Computed values

With HSE06@PBE, we obtain for Ag6S2HCl (space group C2) a calculated band gap Eg of 1.86 eV.
With MACE-MPA-0 (machine-learned potential), we obtain for ordered Ta0.25Nb0.75Co2 (space group P-4m2) a B0 of 236 GPa.
Calculations on BAs (boron arsenide) (space group P63/mmc) (-3% (0001) biaxial strain) with r²SCAN+rVV10 yield a cell volume per atom of 17.3 Å³ per atom. Experimentally, unstrained BAs (F-43m) has a volume of 13.63 Å³/atom (diffraction).
Calculations on BaSrOSe (space group P4/mmm) with MS2 (remark: doubtful: it includes the strain energy of another functional's geometry) yield a formation energy of -2.12 eV atom⁻¹.
Calculations on ordered AlAs0.875Sb0.125 (space group Pm) (+2.4% uniaxial strain parallel to [010]) with PBEsol yield a cell volume per atom of 23.9 Å³ per atom.
Calculations on MgCdHF3 (space group Cmcm) with GLLB-SC yield a calculated band gap Eg of 7.10 eV.
With PET-OMAD-S (machine-learned potential), we obtain for MgCdSe2 (space group R3m) (on the lattice of MgZnSe2) (remark: without LO-TO splitting) a maximum zone-center phonon frequency (no LO-TO splitting) of 326 cm-1.
Calculations on W2MoSi6 (tungsten molybdenum silicide) (space group C222) (at 2.5 gigapascals) with PBEsol yield a distance from W to its farthest first-shell neighbor of 2.653 Å and a volume change of -1.062 %.